Computed values

Task: estimate the GFN1-xTB (tight binding) result for monoclinic Ga$_{5}$P$_{2}$As$_{2}$Sb (Cm) (-1% equibiaxial strain in (001)).
Answer: energy relative to the unstrained structure 1.596 meV atom⁻¹ and average in-plane normal stress (+ tensile, − compressive) -1.069 GPa

Task: estimate the LDA result for trigonal magnesium orthosilicate (Mg$_{2}$SiO$_{4}$) (P-3m1) (ε_[0001] = +2%, uniaxial).
Answer: mean atomic volume 10.2 Å³ per atom
In experiments on unstrained Mg2SiO4 (Pnma), the volume is 10.34 Å³/atom (296 K, diffraction).

Task: estimate the LDA result for tetragonal ordered MgS$_{0.5}$Se$_{0.5}$ (P-4m2) (+1% equibiaxial strain in (001)).
Answer: computed smallest direct gap 2.628 eV

Q: What does PET-OMat-S (machine-learned potential) give for tetragonal BaCaW$_{2}$O$_{8}$ (I-4) (at 10 gigapascals)?
A: The mean atomic volume is 13.8 Å³ per atom.

Task: estimate the r2SCAN result for orthorhombic WSnS$_{4}$ (Cmmm) (at 3 gigapascals).
Answer: N(E) within ~0.2 eV of E$_{F}$ 0.376 states/eV per atom

Task: estimate the LDA result for monoclinic cadmium metastannate (CdSnO$_{3}$) (C2/m) (-1% equibiaxial strain in (010)).
Answer: energy relative to the unstrained structure 1.667 meV atom⁻¹ and average in-plane normal stress (+ tensile, − compressive) -1.998 GPa

Task: estimate the revPBE result for tetragonal BaFe$_{2}$P$_{2}$ (I4/mmm).
Answer: formation energy -0.78 eV/atom

Q: What does LAK give for CrNiAs (P-62m) (-3.6% biaxial strain in the (0001) plane, other dimensions held)?
A: The magnetic moment per atom is 1.04 μB/atom.
In the lab, unstrained CrNiAs (P-62m) shows a saturation moment per atom of 0.3713 μB (powder, 4.2 K, SQUID magnetometry).